Computed values

* AgTaO3 [R3c], on the r2SCAN structure: r2SCAN0 calculated E_gap 4.49 eV
* alpha-Cr: HSE06+D3 calculated E_gap 0.00 eV; vs measured: band gap 0 eV (bcc, a metal, no gap)
* rock-salt LiBr [Fm-3m]: PBE0 calculated E_gap 6.90 eV; vs measured: band gap 7.6 eV
* ZnTe [F-43m], on the r2SCAN+rVV10 structure: B3LYP calculated E_gap 2.50 eV; vs measured: band gap 2.26 eV (bulk)
* AgAsSe2 [R-3m]: HSE06 calculated E_gap 0.41 eV; vs measured: AgAsSe2 (rocksalt (B1), Fm-3m): band gap 0.9 eV
* BaGd2ZnO5 [Pnma]: r2SCAN+rVV10 calculated E_gap 3.43 eV
* GaAs, geometry: r2SCAN: LC-ωPBE calculated E_gap 5.59 eV; vs measured: band gap 1.43 eV (zincblende)
* Pb₅S₂I₆ [C2/m, no. 12]: HSE06, corrected for spin-orbit coupling calculated E_gap 2.03 eV; vs measured: optical gap 2.0 eV (approximate value, reflection spectra)
* Na₂ZnGe₂Se₆ [I4/mcm, no. 140], r2SCAN+rVV10 optimized structure: DD-r2SCANH with spin-orbit coupling calculated E_gap 2.62 eV; vs measured: Na2ZnGe2Se6 (tetragonal): band gap 2.36 eV
* CaMn2O4 [Pbcm]: vdW-DF-cx calculated E_gap 1.40 eV
* SrGa₂S₄ [Fddd, no. 70], geometry: r2SCAN: r2SCAN0 calculated E_gap 4.90 eV; vs measured: band gap 4.4 eV (orthorhombic)
* Nd₂Te₃ [Pnma, no. 62]: SCAN (remark: 4f levels left out) calculated E_gap 0.16 eV; vs measured: Nd2Te3 (Th3P4 type, I-43d): band gap 0.6 eV
* CsDyZnTe₃ [Cmcm, no. 63], r2SCAN+rVV10 optimized structure: G₀W₀@r2SCAN (remark: 4f levels left out) calculated E_gap 2.71 eV; vs measured: band gap 2.12 eV (orthorhombic, approximate)
* 2H-WSe2 [P63/mmc]: r2SCAN+rVV10 calculated E_gap 1.12 eV; vs measured: band gap 1.2 eV (layer-type)
* SrAl₂O₄ [P2₁, no. 4], geometry: r2SCAN: QSGW with the vertex calculated E_gap 8.66 eV; vs measured: band gap 6.5 eV
* α-Dy₂S₃: HSE06 (remark: 4f levels left out) calculated E_gap 1.47 eV; vs measured: band gap 1.77 eV (orthorhombic)
* KYbSiS₄ [P2₁, no. 4], geometry: r2SCAN: r2SCAN0 calculated E_gap 3.67 eV; vs measured: KYbSiS4 (monoclinic): band gap 2.34 eV (single crystal)
* Cs₂AgVS₄ [Fddd, no. 70], r2SCAN+rVV10 optimized structure: PBE0 calculated E_gap 3.14 eV
* monoclinic Sm₂O₃: revTPSS (remark: 4f levels left out) calculated E_gap 3.82 eV; vs measured: Sm2O3 (B-form, C2/m): optical gap 5.04 eV (film, 298 K, UV absorption edge)
* tetragonal CsAuCl₃ perovskite [I4/mmm, no. 139]: r2SCAN, corrected for spin-orbit coupling calculated E_gap 0.75 eV
* BiTeCl [P6₃mc, no. 186]: rev-vdW-DF2 calculated E_gap 1.14 eV; vs measured: band gap 0.77 eV (an absorption edge that doping may raise slightly, at 5 K, by infrared transmission, on thin flakes)
* T′-Nd₂CuO₄, cell and ions relaxed in r2SCAN+U: TASK (remark: 4f levels left out) calculated E_gap 0.24 eV
* Rb₃Nb₂AsSe₁₁ [Cc, no. 9]: rVV10 calculated E_gap 1.05 eV
* wurtzite-stannite Cu₂MgSiS₄: r2SCAN0 calculated E_gap 4.12 eV; vs measured: optical gap 3.2 eV (at an unstated temperature, by diffuse reflectance)
* orthorhombic perovskite BaZrS₃, r2SCAN+rVV10 optimized structure: evGW0 calculated E_gap 2.20 eV; vs measured: band gap 1.7 eV (distorted perovskite, powder, photoluminescence and diffuse reflectance)
* wurtz-stannite Li₂CdGeS₄: r2SCAN+D4 calculated E_gap 2.87 eV; vs measured: optical gap 3.15 eV (powder, direct, diffuse reflectance)
* CaGeO3 perovskite [Pnma]: HSE06 calculated E_gap 3.91 eV
* Ba₂SmInTe₅ [Cmc2₁, no. 36]: HSE06+D3 (remark: 4f levels left out) calculated E_gap 1.34 eV
* Ba2GdNbO6 [I4/m]: HSE06+D3 calculated E_gap 4.65 eV
* CoTa₂O₆ [P4₂/mnm, no. 136]: PBE0 calculated E_gap 4.74 eV; vs measured: band gap 3.22 eV (trirutile, powder, UV-Vis diffuse reflectance)
* ilmenite NaBiO₃, geometry: r2SCAN: CAM-B3LYP calculated E_gap 5.37 eV; vs measured: band gap 2.53 eV
* La2ZrS5 [Pnma]: B3LYP calculated E_gap 2.41 eV